Calculated properties

| formula | symmetry | system | theory | remark | result | measured |
|---|---|---|---|---|---|---|
| monoclinic Bi3PS3Te3 | Pm | - | HSE06 | - | calculated minimum vertical band gap 0.458 eV | - |
| rhombohedral CdPb3Se2Te2 | R3m | - | MN12-SX | - | calculated minimum vertical band gap 1.439 eV | - |
| MgHg2S3 | Cc | +1.2% uniaxial strain along [010] | CAM-B3LYP | - | calculated minimum vertical band gap 4.152 eV | - |
| Ga2Al2PAs3 | P3m1 | +2% uniaxial strain along [0001] | HSE06 | - | calculated minimum vertical band gap 1.816 eV; directional harmonic mean hole mass ⟨1/mh*⟩⁻¹ 0.225 mₑ; energy difference ΔE with respect to the unstrained lattice 4.205 meV/atom; σ (uniaxial, tension positive) 3.005 GPa | - |
| triclinic C10H16O5 | P1 | under 2 GPa pressure | r²SCAN+SOC | - | calculated minimum vertical band gap 6.290 eV | - |
| BaSbSe2F | P21/c | - | HSE06+D3(BJ) | - | calculated minimum vertical band gap 2.091 eV | - |
| triclinic hafnium zirconium palladium sulfide HfZrPdS6 | P1 | ε_biax = -1% in the (010) plane | rev-vdW-DF2 | - | calculated minimum vertical band gap 0.720 eV | - |
| RbAuCl4 | C2/c | - | HSE06 | - | calculated minimum vertical band gap 3.276 eV | - |
| triclinic C12H24N2S2 | P-1 | under 3 GPa pressure | r²SCAN+rVV10 | - | calculated minimum vertical band gap 2.160 eV | - |
| CsIO3 | R3m | -0.8% biaxial strain in the (0001) plane | HSE06@PBE | - | calculated minimum vertical band gap 4.101 eV | unstrained CsIO3 (R3m): band gap 4.2 eV (powder) |
| monoclinic C8H6Te2 | P2_1/c | under 2 GPa pressure | HSE06+D3 | - | calculated minimum vertical band gap 2.360 eV; directional harmonic mean hole mass ⟨1/mh*⟩⁻¹ 0.769 mₑ | - |
| trigonal cesium rubidium tin fluoride CsRbSnF6 | P312 | - | HSE06 | - | calculated minimum vertical band gap 7.704 eV | - |
| KAlTe2 | P42/m | - | GW (G0W0 from r²SCAN) | - | calculated minimum vertical band gap 4.186 eV | - |
| Al4TeSe2S | P3m1 | - | HSE06@PBE | - | calculated minimum vertical band gap 2.029 eV | - |
| rhombohedral CB4Cl6O | R3m | under 1 GPa pressure | HSE06+D3 | - | calculated minimum vertical band gap 5.410 eV | - |
| orthorhombic zirconium(IV) oxide | Pbcn | - | HSE06 | - | calculated minimum vertical band gap 5.990 eV | ZrO2 (monoclinic, P21/c): smallest direct gap 5.3 eV (electron energy loss spectroscopy) |
| PbMg2S3 | P3m1 | - | HLE17 | - | calculated minimum vertical band gap 2.367 eV | - |
| orthorhombic TlOI | Pmmn | - | HSE06+D3(BJ) | - | calculated minimum vertical band gap 0.988 eV | - |
| triclinic C18H12F4 | P-1 | - | non-SCC DFTB+LJ (tight binding) | - | calculated minimum vertical band gap 2.134 eV | - |
| Cs2AuBi | Cmcm | - | LDA | doubtful: the result may owe much to the strain of another method's geometry | calculated minimum vertical band gap 0.629 eV | - |
| Lu2Cu2SrPbSe6 | Amm2 | - | PBEsol | - | calculated minimum vertical band gap 1.275 eV | - |
| monoclinic copper niobium oxide CuNbO3 | P2_1/c | ε_biax = +1% in the (001) plane | evGW@r²SCAN | - | calculated minimum vertical band gap 1.724 eV; median optical excitation energy 5.397 eV | unstrained CuNbO3 (C2/m): smallest direct gap 2.09 eV (powder, diffuse reflectance) |
| TlI-type stannous sulfide | - | under uniaxial strain of +1.6% in the [010] direction | HSEsol | doubtful: the k-points may have missed a band edge, or a crossing of bands | calculated minimum vertical band gap 1.136 eV | unstrained SnS (Pnma): smallest direct gap 1.23 eV (20 K, photoreflectance) |
| Sr2BiTaO6 | Amm2 | - | HSE06@PBE | - | calculated minimum vertical band gap 4.774 eV | - |